Simulation summary

| Compound | Symmetry | System | Functional | Remark | Result | expt. |
|---|---|---|---|---|---|---|
| NiAs-type IrSn | P63/mmc | - | HSE06 | - | volume per atom 19.3 Å^3/atom | volume = 19.05 Å³/atom (diffraction) |
| IrNi$_7$ | No. 225 | - | PBEsol | - | ΔH$_f$ 0.02 eV/atom | - |
| CaPb3Ge2O8 | C2 | -1% uniaxial strain along [010] | N12 | - | calculated E$_g$ 3.12 eV | - |
| MnTiCu | No. 129 | - | PET-OMat-S (machine-learned potential) | - | volume per atom 13.8 Å^3/atom | - |
| Cs$_2$SnF$_2$Br$_2$Cl$_2$ | No. 69 | - | PBEsol | - | calculated E$_g$ 2.68 eV | - |
| GaAl$_4$N$_2$As$_3$ | No. 160 | - | r²SCAN | - | a 3.672 Å; lattice parameter c 45.35 Å; ρ 4.049 g/cm^3; average distance from each atom to its closest neighbor 2.140 Å | - |
| Ge$_3$Si$_5$ | No. 25 | - | r²SCAN0 | - | calculated E$_g$ (direct) 1.896 eV | - |
| Ag$_{10}$Au$_2$In$_3$Bi | No. 47 | - | PBEsol | - | near-Fermi-level density of states (DOS, window half-width ≈ 0.4 eV) 0.311 states/eV per atom | - |
| Pb$_4$CdS$_4$Te | No. 87 | +1% uniaxial strain along [100], other dimensions held | PBEsol | - | total energy per atom referenced to zero strain 0.746 meV/atom; tension-positive uniaxial stress 1.007 GPa | - |
| PbTa$_5$C$_3$Ge$_3$ | No. 156 | - | optB88-vdW | doubtful: it includes the strain energy of another functional's geometry | ΔH$_f$ 0.13 eV/atom | - |
| Sc$_4$FeZnAlGa | No. 160 | - | rev-vdW-DF2 | doubtful: it includes the strain energy of another functional's geometry | ΔH$_f$ -0.43 eV/atom | - |
| TiSn$_2$Te$_6$ | No. 148 | R-3 order with 33% unlike pairs | MS-B86bl | doubtful: it includes the strain energy of another functional's geometry | configurational energy relative to the ordered R$\bar{3}$ structure containing 67% unlike pairs -3.126 meV/atom | - |